compound; space group; system; functional; remark; result; experiment
cubic perovskite silver tantalate; -; (001) in-plane biaxial strain of +1.5%; PET-OMat-S (machine-learned potential); -; "energy relative to the unstrained cell 7.767 meV/atom; mean in-plane stress, positive in tension 6.290 GPa"; -
PdTiGe; P-62m; under uniaxial strain of -1% in the [11-20] direction; vdW-DF-cx; -; density of states within about 0.2 eV of the Fermi level 0.486 states/eV per atom; -
NbMo2Se4; C2/m; +2% uniaxial strain along [001]; SevenNet-l3i5 (machine-learned potential); -; volume 20 Å³/atom; -
ordered Mg0.5Cd0.5Te; I-42d; under uniaxial strain of +3% in the [001] direction; PBE0; -; calculated smallest direct gap 2.963 eV; -
W3MoO12; Pmm2; +3% uniaxial strain along [001], other dimensions held; DFT-PBEsol; -; "mean distance to the nearest neighbour 1.824 Å; shortest distance from Mo to its first shell of neighbours 1.712 Å; longest distance from Mo to its first shell of neighbours 1.897 Å"; -
InNaS2; R-3m; (0001) in-plane biaxial strain of +3%; HSE06@PBE; -; calculated smallest direct gap 2.863 eV; -
wüstite (iron(II) oxide); -; initial structure: rock salt; DFT-PBE; -; "density of states within about 0.2 eV of the Fermi level 0.635 states/eV per atom; mean Fermi velocity 3.187 10⁵ m/s; spin polarisation near the Fermi level -96.00 %; largest spin moment on one atom 3.585 μB"; ordered moment = 4.03 μB (for Fe, for the composition Fe₀.₉₉O, at 8 K, by neutron diffraction, on a powder)
MoNbS4; P-6m2; -; PBE+D3(BJ); without LO-TO splitting; top optical phonon 444 cm-1; -
Fe3Co3Mg2C2; P4mm; -; DFT-PBE; -; net moment 0.5 μB/atom; -
GaCrLa; P2_1/c; -; DFT-PBE; -; energy of formation -0.1 eV/atom; -
SbAl3N4; P-43m; -; DFT (LDA); -; volume 12 Å³/atom; -
TiHf2N3; I4/mmm; -; DFT-PBEsol; -; calculated band gap 0.0 eV; -